Formula & Space group & experimental value & Functional & Remark & Largest instantaneous local moment along one axis by DMFT [μB] & Paramagnet's largest lasting local moment along one axis by DMFT [μB] & Gap of the paramagnet by DMFT [eV] \\
\hline
Rb2MnBr4 & I4/mmm & - & PBEsol+DMFT at 600 K, paramagnetic & - & 4.86 & 4.8 & 3.6 \\
FeNaK$_3$Cl$_6$ & C2/m, no. 12 & - & PBEsol+DMFT at 600 K, paramagnetic & - & 3.88 & 3.9 & 2.3 \\
Ti$_3$Mn$_3$O$_8$ & P222$_1$, no. 17 & - & PBEsol+DMFT at 600 K, paramagnetic & - & 4.84 & 4.8 & 0.9 \\
MnTl$_4$Br$_6$ & Im-3m, no. 229 & - & PBEsol+DMFT at 600 K, paramagnetic & - & 4.87 & 4.9 & 2.9 \\
Pd$_3$MnO$_6$ & Cmmm, no. 65 & - & PBEsol+DMFT at 600 K, paramagnetic & - & 4.84 & 4.8 & 0.6 \\
ErCrO3 & Pnma & optical gap 3.28 eV (from a Tauc plot for a direct gap, at an unstated temperature, by diffuse reflectance, on a powder) & PBEsol+DMFT at 600 K, paramagnetic & 4f moments left out; 4f levels left out & 3.03 & 2.9 & 2.5 \\
SnMnI$_4$ & C2/m, no. 12 & - & PBEsol+DMFT at 600 K, paramagnetic & - & 4.88 & 4.9 & 2.5 \\
CrCoLi$_2$O$_4$ & Imma, no. 74 & - & PBEsol+DMFT at 600 K, paramagnetic & - & 3.73 & 3.7 & 2.1 \\